crystal & space group & case & experiment & functional & remark & mean atomic volume [Å^3/atom] \\
\hline
VTa2Si2 & P4/mbm & - & - & r2SCAN-L & - & 14.9 \\
HfNbCrN$_3$ & C2/m, monoclinic & - & - & DFT (PBEsol) & not the ground state & 10.3 \\
AlMnLa$_2$Se$_6$ & Fm$\bar{3}$m, #225 & - & - & DFT (PBEsol) & - & 22.9 \\
ordered Pb$_2$CdTe$_{0.5}$S$_{0.5}$Se$_2$ & C2, monoclinic & +0.8% biaxial strain in the (100) plane & - & r2SCAN meta-GGA & - & 28.1 \\
Ba$_3$Mg$_3$In$_2$Ga & P$\bar{6}$2m, hexagonal & +3% isotropic strain within the (11$\bar{2}$0) plane & - & HSE06 hybrid DFT & - & 34.0 \\
WRb$_2$Br$_6$ & Fm$\bar{3}$m, #225 & - & volume 32.06 Å³/atom (diffraction) & r2SCAN meta-GGA & - & 32.3 \\
InB$_3$As$_4$ & Cm, monoclinic & - & - & r2SCAN meta-GGA & - & 22.6 \\
Ni$_5$GaSi & P4/mmm, tetragonal & - & - & TM & - & 11.4 \\
SrAuAs & P-6m2 & - & - & DFT-LDA & - & 23.3 \\
InB$_3$P$_3$As & Cm, monoclinic & under 4 GPa & - & r2SCAN meta-GGA & - & 14.9 \\
Pb$_2$Hg$_2$S$_3$Te & R3m, rhombohedral & - & - & HSE06 hybrid DFT & - & 32.6 \\
Sc6InBAl4N12 & Cm & - & - & r2SCAN meta-GGA & - & 12.4 \\
In$_2$Al$_5$As$_4$Sb$_3$ & R3m, rhombohedral & - & - & r2SCAN meta-GGA & - & 27.1 \\
AlGa$_3$P$_2$As$_2$ & Cm, monoclinic & - & - & r2SCAN meta-GGA & - & 21.5 \\
TeAsI & P21/m & -1.2% biaxial strain in the (100) plane & - & rev-vdW-DF2 & - & 32.3 \\
Ti$_5$Te$_4$ & I4/m, tetragonal & - & volume 21.65 Å³/atom (diffraction) & PET-OMat-S (machine-learned potential) & - & 21.8 \\
K2NiF4-type Sr$_2$VO$_4$ & - & -0.5% isotropic strain within the (100) plane & unstrained Sr2VO4 (I4/mmm): volume 13.22 Å³/atom (diffraction) & MACE-MPA-0 (machine-learned potential) & - & 13.7 \\
LuRhH$_6$ & R$\bar{3}$m, rhombohedral & - & - & PET-OMat-S (machine-learned potential) & - & 7.9 \\
Sn$_5$S$_2$Se$_2$Te & R3m, rhombohedral & -0.8% isotropic strain within the (10$\bar{1}$0) plane & - & r2SCAN meta-GGA & doubtful: the cells may differ in a second way, such as a distortion that only some of them made, so their differences needn't come from the stated change & 28.1 \\
CuAgSbO$_3$ & Pc, monoclinic & under 5 GPa & - & PET-OMat-S+D3(BJ) (machine-learned potential) & - & 12.5 \\
Pd$_4$Co$_3$Sn$_2$ & C2/m, monoclinic & - & - & PET-OMat-S (machine-learned potential) & - & 15.0 \\
Hf$_3$Pd & Pm$\bar{3}$n, cubic & - & - & r2SCAN meta-GGA & - & 19.6 \\
RuVMo$_2$N$_2$ & Amm2, orthorhombic & - & - & HISS & - & 11.3 \\
MnP-type MoAs & - & ε_[010] = +0.75%, uniaxial & - & HSE06 hybrid DFT & - & 15.9 \\